{"compound": "AlMn2CrB4", "space_group": "Pmmm", "method": "DFT-r2SCAN", "magnetic moment [μB per atom]": 0.00}
{"compound": "Hf3LiN4 (110)", "space_group": "Pm-3m", "method": "DFT-r2SCAN", "work function [eV]": 2.80}
{"compound": "CdGa2SnP4", "space_group": "I-42m", "method": "HSEsol", "volume [Å³ per atom]": 22.2}
{"compound": "Al2Fe3Th (21-30)", "space_group": "P6/mmm", "method": "DFT-r2SCAN", "surface energy [J/m²]": 1.80}
{"compound": "HfCaO3", "space_group": "R3c", "method": "DFT-HSE06", "volume [Å³ per atom]": 13.0}
{"compound": "LuAuAl", "space_group": "Pnma", "method": "DFT-r2SCAN", "volume [Å³ per atom]": 19.8}
{"compound": "LaP3O9", "space_group": "C222_1", "method": "DFT-HSE06", "calculated band gap [eV]": 7.56}
{"compound": "Sn3Ti12ZrO32 (011)", "space_group": "C2", "method": "DFT-r2SCAN", "surface energy [J/m²]": 1.18}
{"compound": "Zr6N (0001)", "space_group": "P-3m1", "method": "DFT-r2SCAN", "remark": "on the first side of (0001), nearest to Zr", "barrier to splitting adsorbed H2O in r2SCAN [eV]": 0.02}
{"compound": "Bi2GeO5", "space_group": "Cmc2_1", "method": "DFT-r2SCAN", "shear modulus [GPa]": 44.8, "Young's modulus [GPa]": 110}
{"compound": "RuZnO4", "space_group": "P2/c", "system": "nitrogen at an interstitial site", "method": "DFT-r2SCAN", "volume that one added N atom takes up [Å³]": 16.6, "change of the cell's net moment with one N atom added [μB]": 1}
{"compound": "V5Li3O10 (213)", "space_group": "P-1", "method": "r²SCAN+U", "adsorption energy of H on an anion [eV]": -0.27}
{"compound": "RbBiO2", "space_group": "C2/c", "method": "G0W0 with spin-orbit coupling", "calculated band gap [eV]": 3.74}
{"compound": "zinc-blende GeSi", "space_group": "F-43m", "system": "Rh on Ge's site", "method": "r²SCAN, against HSE06's band edges", "defect's donor level, below the conduction-band bottom [eV]": 0.83, "defect's acceptor level, above the valence-band top [eV]": 0.55, "defect's deepest level, from the nearer band edge [eV]": 0.55}
{"compound": "Ca3Ga2Sn3O12", "space_group": "I41/acd", "method": "DFT-r2SCAN", "shear modulus [GPa]": 64, "Young's modulus [GPa]": 165}
{"compound": "Zr3HfBN3 (100)", "space_group": "Pm-3m", "method": "PET-MAD, on structures that it relaxed and DFT didn't", "remark": "on the HfZrN2 side of (100), O next to Hf, H to N", "energy of H2O's fragments side by side by a learned potential, which relaxed the structures [eV]": -1.05}
{"compound": "Fe(C2H2N9)2·4H2O", "space_group": "P21/c", "method": "DFT-HSE06", "calculated least direct gap [eV]": 3.47}
{"compound": "Rh3ScB (100)", "space_group": "Pm-3m", "method": "DFT-r2SCAN", "surface energy [J/m²]": 2.23}
{"compound": "Al2MoO6", "space_group": "P42/mnm", "system": "gap: HSE06, wavelength: 589, thickness: 500", "method": "r²SCAN with independent particles and HSE06's gap, where absorption reaches 1 per μm", "remark": "0.91 eV above the gap", "photon energy at which absorption reaches 1 per μm [eV]": 3.12}
{"compound": "Bi2ZnCa", "space_group": "P4/nmm", "method": "DFT-r2SCAN", "bulk modulus [GPa]": 39}
{"compound": "Sn2TiO6", "space_group": "P-42_1m", "system": "neutral missing oxygen atom", "method": "DFT-r2SCAN", "change of the net moment by a vacancy [μB]": 0.00}
{"compound": "In2CuPS2", "space_group": "I-4m2", "method": "DFT-HSE06", "calculated band gap [eV]": 1.01}
{"compound": "Pb4(CO3)Cl6·H2O", "space_group": "P21/m", "system": "(001) surface", "method": "HSE06, as a correction to r²SCAN+rVV10", "ionisation energy by HSE06 [eV]": 7.55}
{"compound": "BaFeF4", "space_group": "Cmc21", "method": "DFT-r2SCAN", "volume [Å³ per atom]": 15.1, "experiment": "volume 15.33 Å³/atom (diffraction)"}